Simulation summary

When tetragonal Ti2CoCu (P4mm) is calculated with AM05, the theoretical electronic band gap is 0.00 eV.
We ran GGA-PBEsol on Hg3S2Te (I-4m2) and found that its theoretical electronic band gap is 0.00 eV.
When tetragonal ordered MgS0.5Se0.5 (P-4m2) (-0.8% uniaxial strain along [001]) is calculated with PBE0, the theoretical electronic band gap is 4.53 eV.
We ran HSE06@PBE on pyrite-type CdSe2 (Pa-3) and found that its theoretical electronic band gap is 1.40 eV.
When In2O3 (Pbcn) is calculated with HSE06@PBE, the theoretical electronic band gap is 2.17 eV. Measurements on In2O3 (bixbyite, Ia-3) find an optical gap of 3.71 eV.
We ran r²SCAN on AlB3P4 (P-43m) (+1.5% uniaxial strain along [111], other dimensions held) and found that its theoretical electronic band gap is 1.04 eV.
When α-Si3N4 (P31c) (-2.4% uniaxial strain along [11-20], other dimensions held) is calculated with HSE06@PBE, the theoretical electronic band gap is 6.22 eV. Experiment gives unstrained Si3N4 (P31c) an optical gap of 5.6 eV (powder, diffuse reflectance edge).
When orthorhombic ordered Sb0.5P0.5AsGa (Imm2) is calculated with WC, the theoretical electronic band gap is 0.00 eV.
When orthorhombic CaZrMn2Co2 (Imm2) (+2% biaxial strain in the (001) plane) is calculated with GGA-PBEsol, the theoretical electronic band gap is 0.00 eV.
We ran r²SCAN on rhombohedral Nb3Mo3CoAg (R3) and found that its theoretical electronic band gap is 0.00 eV.
When cubic Sr2Ta2O7 (strontium pyrotantalate) (Fd-3m) is calculated with HSE06@PBE, the theoretical electronic band gap is 3.54 eV. Measurements on Sr2Ta2O7 (Cmcm) find a band gap of 4.6 eV (powder).
We ran GW (G₀W₀@PBEsol) on tetragonal KLaTi2O6 (I-42m) (+2% uniaxial strain along [001]) and found that its theoretical electronic band gap is 3.54 eV.
When ZnSe (zinc selenide) is calculated with MS2, the theoretical electronic band gap is 1.69 eV. In experiments on ZnSe (F-43m), the band gap is 2.6 eV (cubic).
When WC-type vanadium nitride (+3% uniaxial strain along [1-100], other dimensions held) is calculated with rSCAN, the theoretical electronic band gap is 0.00 eV. In experiments on unstrained VN (NaCl type, Fm-3m), the band gap is 0 eV (a metal, no gap).
When CdI2-type hafnium diselenide (+0.75% biaxial strain in the (0001) plane) is calculated with r²SCAN0, the theoretical electronic band gap is 1.85 eV. Experiment gives unstrained HfSe2 (1T octahedral layered, P-3m1) a band gap of 1.13 eV.
We ran GGA-PBEsol on In2Au2O3S3 (C2) (-2% biaxial strain in the (100) plane) and found that its theoretical electronic band gap is 0.52 eV.